First-principles data

When CaTiSiO5 (C2/c) is measured, the bulk modulus is 131.4 GPa (titanite structure, A2/a, isothermal, high-pressure phase, fit to data above 3.6 GPa, K' fixed at 4, high-pressure X-ray diffraction). vdW-DF-cx predicts that titanite (calcium titanium silicate) (C2/c) has an incompressibility of 129 GPa.
Experimentally, Y (P63/mmc) has a bulk modulus of 41.2 GPa (CRC Handbook value). revPBE gives hexagonal close-packed yttrium an incompressibility of 39 GPa.
Experiment gives SrCO3 (Pnma) a bulk modulus of 62 GPa (powder, high-pressure X-ray diffraction). RPA predicts that strontianite (strontium carbonate) (on the r2SCAN structure) (remark: Reuss's bound; only a stand-in for this quantity) has an incompressibility of 63 GPa.
Experiment gives SnTe (Fm-3m) a bulk modulus of 37.8 GPa (isotropic average of measured elastic constants). RPA gives rock-salt SnTe (Fm-3m) (on the r2SCAN+rVV10 structure) an incompressibility of 48 GPa.
Experiment gives EuMnO3 (Pnma) a bulk modulus of 185 GPa (orthorhombic distorted perovskite, powder, 298 K, Birch-Murnaghan fit, synchrotron high-pressure XRD). HSE06, Reuss's bound, as under hydrostatic pressure gives perovskite europium manganite an incompressibility of 149 GPa.
BLYP gives SrIn2As2 (P63/mmc) an incompressibility of 36 GPa.
Experiment gives NaCrSi2O6 (C2/c) a bulk modulus of 127.5 GPa (single crystal, single-crystal X-ray P-V data to 9.28 GPa). PBE+D3 gives ureyite (NaCrSi2O6) an incompressibility of 121 GPa.
In the lab, Nb3Sn (Pm-3n) shows a bulk modulus of 160 GPa (300 K). r2SCAN, Reuss's bound at 300 K gives A15 triniobium tin (Pm-3n) an incompressibility of 166 GPa.
Experimentally, ZnFe2O4 (Fd-3m) has a bulk modulus of 174.8 GPa (franklinite, adiabatic, ultrasonic). r2SCAN+rVV10 gives spinel ZnFe2O4 (Fd-3m) an incompressibility of 188 GPa.
vdW-DF2 predicts that infinite-layer LaNiO2 has an incompressibility of 129 GPa.
When TiB2 (P6/mmm) is measured, the bulk modulus is 244 GPa. PET-OMat, Reuss's bound at 300 K, on a structure that the potential relaxed and DFT didn't gives AlB2-type TiB2 (P6/mmm) an incompressibility of 240 GPa.
When CrOCl (Pmmn) is measured, the bulk modulus is 29 GPa (orthorhombic FeOCl-type layered ambient phase, single crystal, single-crystal x-ray diffraction in diamond anvil cell). LAK predicts that chromium(III) oxychloride (CrOCl) (Pmmn) has an incompressibility of 62 GPa.
Measurements on Sn (Fd-3m) find a bulk modulus of 42.5 GPa (semiconducting form). r2SCANh predicts that diamond cubic tin has an incompressibility of 45 GPa.
HSEsol predicts that C49 zirconium disilicide has an incompressibility of 143 GPa.
Measurements on CaSi2O5 (C2/c) find a bulk modulus of 178.2 GPa (single crystal, single-crystal X-ray diffraction to 5.9 GPa). HSE06+D3, Reuss's bound, as under hydrostatic pressure gives titanite-type CaSi2O5 (C2/c) an incompressibility of 180 GPa.
As measured, LiCoO2 (R-3m) has a bulk modulus of 141 GPa (layered rhombohedral (O3), powder, 300 K, high-pressure synchrotron XRD). vdW-DF-cx, Reuss's bound, as under hydrostatic pressure predicts that O3-LCO has an incompressibility of 151 GPa.
When KMnF3 (Pm-3m) is measured, the bulk modulus is 64.89 GPa (perovskite, single crystal, 298 K, adiabatic, ultrasonic pulse). PBEsol predicts that cubic perovskite KMnF3 (Pm-3m) has an incompressibility of 69 GPa.
rev-vdW-DF2 gives barium hexaboride (BaB6) (Pm-3m) an incompressibility of 150 GPa.
In the lab, La3S4 (I-43d) shows a bulk modulus of 71.3 GPa (experimental value quoted in Table 1). PBE gives La3S4 (I-43d) an incompressibility of 75 GPa.
When Ti2SnC (P63/mmc) is measured, the bulk modulus is 152 GPa (MAX phase). RPA predicts that Ti2SnC MAX phase (P63/mmc) (on the r2SCAN structure) has an incompressibility of 145 GPa.
r2SCAN gives K2NiF4-type distrontium ruthenate an incompressibility of 147 GPa.
Experimentally, La2O3 (P-3m1) has a bulk modulus of 113 GPa (A-type hexagonal). PET-OMat, Reuss's bound at 300 K, on a structure that the potential relaxed and DFT didn't predicts that hexagonal lanthana has an incompressibility of 99 GPa.
In experiments on SrTiO3 (Pm-3m), the bulk modulus is 168.6 GPa (pulse-echo ultrasonics at ambient conditions). revPBE gives tausonite (STO) an incompressibility of 160 GPa.
When NaClO3 (P213) is measured, the bulk modulus is 25.6 GPa (298 K, adiabatic). MS2 predicts that NaClO3 (P213) has an incompressibility of 29 GPa.
When CaF2 (Fm-3m) is measured, the bulk modulus is 82.71 GPa (single crystal). PBEsol predicts that CaF2 (Fm-3m) has an incompressibility of 87 GPa.
When Be2SiO4 (R-3) is measured, the bulk modulus is 201 GPa (high-pressure X-ray diffraction). PET-OMAD, Reuss's bound at 300 K, on a structure that the potential relaxed and DFT didn't predicts that beryllium silicate (Be2SiO4) (R-3) has an incompressibility of 170 GPa.
As measured, ZrW2O8 (P213) has a bulk modulus of 72.5 GPa (cubic). optB88-vdW gives cubic zirconium tungstate (P213) an incompressibility of 94 GPa.
Experiment gives LiI (Fm-3m) a bulk modulus of 17.1 GPa (NaCl structure, 298 K, adiabatic). BEEF-vdW predicts that rock-salt lithium iodide has an incompressibility of 20 GPa.
In experiments on Ta4AlC3 (P63/mmc), the bulk modulus is 261 GPa (high-pressure X-ray diffraction). LAK predicts that Ta4AlC3 MAX phase has an incompressibility of 249 GPa.
In the lab, MnS2 (Pa-3) shows a bulk modulus of 76 GPa (hauerite, static compression). vdW-DF2 gives hauerite (MnS2) (Pa-3) an incompressibility of 52 GPa.
rev-vdW-DF2 gives chalcopyrite cadmium tin arsenide (I-42d) an incompressibility of 50 GPa.
Experiment gives PbF2 (Fm-3m) a bulk modulus of 63 GPa (cubic, 296 K, adiabatic). optB88-vdW gives lead(II) fluoride (PbF2) (Fm-3m) an incompressibility of 73 GPa.